DFT results

compound, space group, system, method, remark, result, measured
GeO₈TiZr₂, Cm, "+3% biaxial strain in the (100) plane, other dimensions held", r²SCAN, -, "energy relative to the unstrained cell 21.68 meV/atom; mean in-plane stress, positive in tension 8.530 GPa", -
AlAs₂Ga₂P, P3m1, -1.2% uniaxial strain along [0001], GGA-PBE, without LO-TO splitting, top optical phonon 423 cm-1, -
HfN, Fm3̄m, on the lattice of TiN, revTPSS, -, density of states within about 0.2 eV of the Fermi level 0.246 states/eV per atom; mean Fermi velocity 12.78 10⁵ m/s, -
Na2CuF4, P21/c, -, PBE+U, doubtful, hole mass (harmonic mean over directions) 3.828 m_e, -
PbMgS2, R3m, -, DFT-LDA, -, hole mass (harmonic mean over directions) 0.671 m_e, -
SiO2, P1, -3.6% biaxial strain in the (001) plane, GGA-PBEsol, -, volume 16.4 Å³/atom, unstrained SiO2 (P1): volume = 14.74 Å³/atom (diffraction)
GeS, -, "freestanding sheet, -3% biaxial strain in its plane", GGA-PBEsol, -, ionization energy 4.72 eV, -
Cl₂HfP₂Sn, Pm, on the lattice of HfSnP2Br2, GGA-PBEsol, -, density of states within about 0.2 eV of the Fermi level 0.327 states/eV per atom, -
C₃Hf₂Ta, P3̄m1, -, GGA-PBEsol, -, lowest optical phonon at the zone centre (negative if imaginary) 107.1 cm⁻¹, -
AgCuAl, P3m1, -1.2% uniaxial strain along [0001], PET-OMAD-S (machine-learned potential), -, "energy relative to the unstrained cell 1.168 meV/atom; uniaxial stress, positive in tension -2.114 GPa", -
rhombohedral GeSe, R3m, -, GW (G₀W₀@PBE), "doubtful: the step to a band edge, which was taken from another method's bands, may not hold here", calculated smallest direct gap 0.234 eV, "GeSe (Pnma): smallest direct gap = 1.15 eV (single crystal, room-temperature absorption)"
AsBIn₂N₂, Imm2, -, SCAN, -, density of states within about 0.2 eV of the Fermi level 0.015 states/eV per atom, -
dhcp Al, P63/mmc, +1% biaxial strain in the (0001) plane, GGA-PBEsol, -, lowest optical phonon at the zone centre (negative if imaginary) 85.23 cm⁻¹, -
Te₈WZr, P422, "+2.4% uniaxial strain along [110], other dimensions held", PET-OMat-S (machine-learned potential), -, "energy relative to the unstrained cell 2.870 meV/atom; uniaxial stress, positive in tension 1.194 GPa", -
GaInPSb, P222₁, -, GGA-PBE, -, energy of formation -0.16 eV/atom, -
GeN₂Zn, R3m, -, SevenNet-l3i5 (machine-learned potential), without LO-TO splitting, top optical phonon 755 cm-1, "GeN2Zn (Pna21): highest zone-centre phonon = 785.9 cm⁻¹ (single crystal, polarized micro-Raman)"